| Formula | Symmetry | System | Method | Remark | Result | experiment |
|---|---|---|---|---|---|---|
| Ba1 Cu2 Ge1 O4 | I4_1/acd | temperature: 300 | Boltzmann equation in r2SCAN+U | - | r2SCAN+U BTE lattice thermal conductivity κ_lat at 300 K, averaged over x, y and z 1.52 W/m-K; smallest principal value of the lattice thermal conductivity tensor at 300 K from the Boltzmann transport equation with r²SCAN+U 1.27 W/m-K; lattice thermal conductivity anisotropy κ_max/κ_min at 300 K (r2SCAN+U, BTE) 1.61; mean relative phonon linewidth at 300 K (r2SCAN+U) 4.4 %; r2SCAN+U coherence fraction κC/(κP + κC) at 300 K 31 % | - |
| C9 Mo5 Sc4 | P6_3/mmc | - | r2SCAN meta-GGA | - | elastic shear modulus 153 GPa; tensile modulus 385 GPa | - |
| Cs1 Ga1 Te2 | C2/m | - | r2SCAN+rVV10 | - | volume per atom 40.1 Å³/atom | Cs1 Ga1 Te2 (C2/c): volume = 38.40 Å³/atom (diffraction) |
| Ba1 Bi2 Sn2 | R-3m | (0001) face | r2SCAN meta-GGA | - | specific surface energy 0.23 J/m² | - |
| RbAlGeSiO6 | I41/a | - | r2SCAN meta-GGA | - | calculated Eg 4.79 eV | - |
| AgCu2TaTe4 | P-42m | (102) surface | r2SCAN+rVV10 | - | specific surface energy 0.64 J/m² | - |
| Pt1 Rh1 W1 | Imm2 | - | r2SCAN meta-GGA | - | Allen-Dynes logarithmic average frequency ωln calculated with the r2SCAN functional 16.4 meV; clean-limit London penetration depth (r2SCAN) 36 nm; intrinsic coherence length ξ0 from r²SCAN 1469 nm; r2SCAN-calculated λ × mean-squared phonon energy 133 meV² | - |
| Ag1 Al2 Li1 Te4 | I-4 | - | r2SCAN meta-GGA | - | volume per atom 30.4 Å³/atom | - |
| Al1 Cs1 P2 Si7 | P2_1/m | temperature: 300 | Boltzmann equation in PET-MAD, on a structure that the potential relaxed and DFT didn't | - | relative coherence contribution to the lattice thermal conductivity at 300 K (BTE, machine-learned potential) 2.64 %; MLIP-BTE ratio of four-phonon to total scattering for heat-conducting modes at T = 300 K 7.0 %; Λ50 at 300 K (phonon BTE, MLIP) 24.2 nm; MLIP lattice thermal conductivity in the a direction at 300 K from the phonon BTE 13.76 W/m-K; bb component of the lattice thermal conductivity tensor at 300 K (BTE with MLIP force constants) 15.77 W/m-K; lattice thermal conductivity κL in the c direction at 300 K from the phonon BTE with a machine learning interatomic potential 2.90 W/m-K | - |
| Hg8 Mo3 O13 | P2/c | - | derived from perturbation theory for the dielectric response (r2SCAN) | - | difference between the in-plane principal refractive indices 0.688 | - |
| InO | P63/mmc | - | r2SCAN meta-GGA | - | volume per atom 16.5 Å³/atom | - |
| Ag2HgSiTe4 | Pc | temperature: 600, bands: hse06, carriers: electrons, doping: 19 | AMSET without the carriers' screening of phonons (r2SCAN's bands fitted to HSE06's, with spin-orbit coupling) | - | S (AMSET, ne = 10¹⁹ cm⁻³, T = 600 K) -127 μV/K; maximum n-type power factor at 600 K (AMSET) 4.6 μW/(cm K²); n-type PF_max at 600 K (AMSET, best axis) 5.0 μW/(cm K²); AMSET peak σS² along the most favourable axis divided by σS² along the least favourable axis at equal n-type doping and 600 K 1.2; maximum n-type thermoelectric figure of merit at 600 K for an assumed κL 0.23 | - |
| LaMg12 | I4/mmm | - | r2SCAN meta-GGA | - | net magnetic moment μ 0.00 μB/atom | - |
| Hf1 Pt3 S8 | P-3m1 | - | r2SCAN+rVV10 | - | elastic shear modulus 25 GPa; tensile modulus 62 GPa | - |
| Au1 Cd2 Ga1 Te4 | I-42m | - | r2SCAN+rVV10 | with spin-orbit coupling | energy above the lowest-energy combination of other phases 41 meV per atom | - |
| tetragonal scheelite BiVO4 | - | - | r2SCAN+D4 | - | density ρ 7.12 g/cm³; energy above the lowest-energy combination of other phases -69 meV per atom | BiVO4 (pucherite, Pbcn): density = 6.57 g/cm³ (calculated from X-ray cell) |